DFT results

germanium diiodide (GeI2) [No. 166] | evGW0@r2SCAN | calculated band gap 2.91 eV [lab value: GeI2 (P-3m1): band gap 2.59 eV (optical measurement)]
β-MoB [Cmcm], +1.6% biaxial strain in the (001) plane, other dimensions held | HLE17 | electronic DOS in a window of about ±0.2 eV centered on the Fermi energy 0.515 states/eV per atom | average Fermi velocity 5.079 10⁵ m/s
AgCuCdSnTe4 [I-4] | MACE-MPA-0 (machine-learned potential) (remark: without LO-TO splitting) | highest phonon wavenumber at q = 0 (without LO–TO splitting) 165 1/cm
RaSnCl6 [No. 148] | HSE06 | calculated band gap 3.97 eV